First-principles data

HSE06 predicts that Ba2Pt3 (R-3m) has a bulk modulus K of 62 GPa.
DD-RSH-CAM+SOC predicts that rhombohedral BaSnF6 (barium hexafluorostannate) (R-3m, no. 166) (+1% uniaxial strain along [11-20]) has a calculated smallest valence-to-conduction band gap at the same k-point of 11.88 eV.
SG4 predicts that tetragonal NiMgGe (P4/nmm, no. 129) has an atomic volume of 15 A^3/atom. When NiMgGe (Pnma) is measured, the volume is 15.25 Å³/atom (293 K, diffraction).
PBEsol predicts that rhombohedral Cd3Zn2Te5 (R3m, no. 160) (+3% uniaxial strain along [11-20]) has a calculated smallest valence-to-conduction band gap at the same k-point of 0.606 eV. When Zn0.40Cd0.60Te (alloy, F-43m) is measured, the band gap is 1.84 eV (film, 4.5 K, exciton photoluminescence plus binding energy).
HSE06+D3 predicts that orthorhombic N (nitrogen) (C2221, no. 20) (at 3 GPa) has an atomic volume of 16 A^3/atom.
r2SCAN gives monoclinic Zn2GaAl (C2/m, no. 12) (at 16 GPa) an atomic volume of 13 A^3/atom.
PBEsol gives tetragonal TaWPd2 (P4mm, no. 99) (remark: without LO-TO splitting) a highest optical phonon frequency at Γ of 189 cm^-1.
PBEsol predicts that hexagonal MoNiAl (P-6m2, no. 187) (remark: without LO-TO splitting) has a highest optical phonon frequency at Γ of 381 cm^-1.
r2SCAN gives orthorhombic Mn4TlAl (Cmmm, no. 65) a ρ of 9.667 g/cc, a mean nearest-neighbor separation of 2.446 Å, a unit cell dimension a of 3.882 Å, a b-axis lattice constant of 10.28 Å, a lattice constant c of 3.882 Å and a mean distance between the thallium site and the 14 closest atoms of 2.814 Å.
HSE06 predicts that tetragonal ZrRuCo2C (P4/mmm, no. 123) has a highest zone-center phonon frequency of the computed cell of 854.0 cm^-1.
HSE12s gives tetragonal HfMnAu4 (P4/mmm, no. 123) a magnetization M of 0.7 μB per atom.
SevenNet-0+D3(BJ) (machine-learned potential) predicts that SrAcGaO4 (I4mm) (remark: without LO-TO splitting) has a highest optical phonon frequency at Γ of 607 cm^-1.
HSE06 gives triclinic Sn2SSe3 (P-1, no. 2) a calculated smallest valence-to-conduction band gap at the same k-point of 1.226 eV.
HSE06 gives trigonal WNbMo4 (P-3m1, no. 164) an atomic volume of 16 A^3/atom.
PET-OMAD-S (machine-learned potential) predicts that Cu2ZnSnS4 (P-42m) (-1.2% biaxial strain in the (001) plane) has a lowest zone-center optical phonon frequency (negative if imaginary) of 65.28 cm^-1.
LDA predicts that Ba2ScZrO6 (Fm-3m) has a Poisson's ratio (Hill) of 0.273, a longitudinal sound speed in the polycrystalline material of 6.620 km s⁻¹, a S-wave velocity of the polycrystalline material of 3.698 km s⁻¹ and an elastic Debye temperature θ_D of 507.7 K.
r2SCAN predicts that double perovskite cesium silver antimony bromide (Fm-3m, no. 225) has a calculated electronic band gap of 1.1 eV. Experiment gives it a band gap of 1.64 eV (double perovskite, indirect).
PBEsol gives hexagonal Ta3V2N5 (P-6m2, no. 187) a lowest zone-center optical phonon frequency (negative if imaginary) of 96.46 cm^-1.
PBE0 gives trigonal Mg2Zn4Se3Te3 (P3m1, no. 156) a calculated electronic band gap of 2.2 eV.
HSE06 gives orthorhombic Cd5SeTe4 (Imm2, no. 44) a calculated electronic band gap of 1.4 eV. In experiments on Cd5SeTe4 (alloy, F-43m), the band gap is 1.43 eV (photoluminescence).
r2SCAN gives Cd5HgS4Se2 (P3m1) an atomic volume of 27 A^3/atom.
DD-r2SCANH+SOC gives monoclinic LaBiO2Se (P21/m, no. 11) a calculated electronic band gap of 3.1 eV.
r2SCAN predicts that rhombohedral Al2GaB6 (R-3m, no. 166) has a formation enthalpy of 0.1 eV/atom.
r2SCAN+SOC gives orthorhombic HfV3CN2 (Imm2, no. 44) a formation enthalpy of -1.0 eV/atom.
r2SCAN+SOC predicts that WC-type ZrS (P-6m2) (-1% biaxial strain in the (10-10) plane) has a density of states within about 0.2 eV of the Fermi energy of 0.085 states/eV per atom, an energy relative to the unstrained structure of 3.164 meV per atom and an average in-plane normal stress (+ tensile, − compressive) of -2.884 GPa.
HISS predicts that rhombohedral AgCuF6 (R-3, no. 148) (+2.4% biaxial strain in the (11-20) plane, other dimensions held) has a lowest zone-center optical phonon frequency (negative if imaginary) of 101.4 cm^-1.
PBEsol predicts that monoclinic ScSbO4 (P21/c, no. 14) has a formation enthalpy of -2.4 eV/atom.
SevenNet-0 (machine-learned potential) predicts that monoclinic Li4TiSnO6 (C2/m, no. 12) has a formation enthalpy of -2.3 eV/atom.
r2SCAN gives Ca4Sn2Se5S (C2) a direction-averaged hole mass m_h (harmonic mean) of 0.269 m_0, a highest zone-center phonon frequency of the computed cell of 225.1 cm^-1 and a Ca2SnS3–Ca2SnSe3 mixing energy (Immm endmembers as reference) of 3.912 meV per atom.
r2SCAN predicts that LuSeF (Cmcm) has a formation enthalpy of -3.1 eV/atom.
HSE06 predicts that tetragonal CdPbSe2 (P4/mmm, no. 123) has a density of states within about 0.2 eV of the Fermi energy of 0.111 states/eV per atom, an arithmetic mean of the Voigt and Reuss shear moduli of 28.08 GPa, a Young's modulus (Voigt–Reuss–Hill average) of 72.16 GPa, an elastic stiffness constant C11 of 91.94 GPa, an elastic stiffness constant C12 of 51.06 GPa and an elastic stiffness constant C13 of 23.74 GPa.
HSE06 gives tetragonal SrMg2Bi2 (I4/mmm, no. 139) (-1% biaxial strain in the (001) plane) a calculated electronic band gap of 0.5 eV.